crystal; space group; case; theory; remark; result; observed
ordered PbS0.5Se0.5; P4/mmm, tetragonal; (110) surface plane, 6.0 Å film; PET-MAD-S 1.6 (machine-learned potential); -; surface formation energy 0.14 J/m²; -
Ga2NP; R3m, rhombohedral; (11-20) surface plane, 5.3 Å film; GGA-PBEsol; -; "nearest-neighbor distance averaged over all atoms 2.010 angstrom; separation of the film's two opposite outermost atomic planes 4.337 angstrom; minimum distance between any two atoms 1.864 angstrom"; -
aluminum nitride; -; -; HSE06+D3(BJ); -; calculated min. direct gap 5.487 eV; band gap = 6.2 eV (wurtzite, 298 K)
ordered Rb0.4K0.6Cl; C2/m, monoclinic; (010) surface plane, 5.3 Å film; PBE0@PBE; -; ionization potential (IP) 6.96 eV; -
α-titanium nitride bromide; Pmmn, orthorhombic; -; MACE-MPA-0+D3(BJ) (machine-learned potential); -; mean atomic volume 18.0 Å^3/atom; volume = 18.26 Å³/atom (diffraction)
Sc2TaNbO8; P1; -; GGA-PBEsol; -; "hole effective mass (harmonic mean over directions) 3.711 m0; excess enthalpy over a mechanical mixture of Pc ScTaO4 and Pc ScNbO4 0.503 meV atom⁻¹"; -
B2 LuAu; -; (110) surface plane, 14.8 Å film; r²SCAN; doubtful; N(E) within ~0.2 eV of EF 0.648 states/eV per atom; -
ordered GaP0.5As0.5; P3m1, trigonal; neutral As self-interstitial, 36-atom cell; GGA-PBEsol; -; largest displacement of a host atom 0.930 angstrom; -
MgCdS2; P4/mmm; (110) surface, 13.3 Å film; GGA-PBE; -; calculated min. direct gap 1.239 eV; -
Sn4S6TeSe; R3m, rhombohedral; -; PET-OMAD-S+D3(BJ) (machine-learned potential); -; "polycrystalline shear wave velocity 2.269 km s⁻¹; θD from elastic constants 262.9 K"; -
W2Se3Te; P3m1; neutral Se-on-Te antisite, 24-atom cell, from the pure elements; GGA-PBE; doubtful: it includes the strain energy of another functional's geometry; energy of formation -1.11 eV; -
wurtzite aluminum phosphide; -; Si substitutional on P, 1 in 18; r²SCAN; doubtful: the moment doesn't fit the electron count, so bands are partly filled on this k-mesh; "calculated max. energy gap near EF 1.883 eV; calculated ε(lowest unoccupied) − ε(highest occupied) 0.000 eV"; undoped AlP (phase not stated): band gap = 2.45 eV (approximate)
VMoN2; P-3m1, trigonal; -; PW91; -; calculated electronic band gap 0.00 eV; -
In2GaAlAs4; Cm, monoclinic; (010) surface plane, 4.2 Å film; r²SCAN; -; CBM depth below vacuum 3.57 eV; -
β-sodium disulfide; -; (11-20) surface plane, 11.1 Å film; PW91; -; ionization potential (IP) 4.14 eV; -
cementite-type Pd3P; -; -; GGA-PBEsol; -; mean atomic volume 14.3 Å^3/atom; volume = 14.35 Å³/atom (diffraction)
PbSnO2; P4/nmm, tetragonal; sheet, 1 layer; rev-vdW-DF2; doubtful; CBM depth below vacuum 2.11 eV; -
W2MoS5Se; Cm, monoclinic; sheet, 1 layer; GGA-PBE; -; calculated electronic band gap 1.81 eV; -
WMoS2Se2; P3m1; Nb substituting for W, 1 in 4; LDA; doubtful: it includes the strain energy of another functional's geometry; ΔE_sub -0.83 eV; -
VNbS4; P-6m2, hexagonal; Ti substitutional on vanadium, 1 in 4; GGA-PBEsol; -; "N(E) within ~0.4 eV of EF 0.589 states/eV per atom; spin polarisation in the vicinity of the Fermi level 5.72 %; total spin magnetic moment of the cell 3.023 Bohr magnetons; maximum local spin moment 0.758 Bohr magnetons"; -
Al2PAs; R3m; (11-20) surface, 9.9 Å film; LDA; -; ionization potential (IP) 5.67 eV; -
KNaNiF6; F-43m; -; PET-MAD-S 1.6 (machine-learned potential); -; mean atomic volume 13.3 Å^3/atom; -
Ta2NbN3; R32, rhombohedral; -; MACE-MPA-0 (machine-learned potential); -; bulk modulus 407 GPa; -
TiAu4; C2/m, monoclinic; -; GGA-PBEsol; doubtful; N(E) within ~0.4 eV of EF 0.486 states/eV per atom; -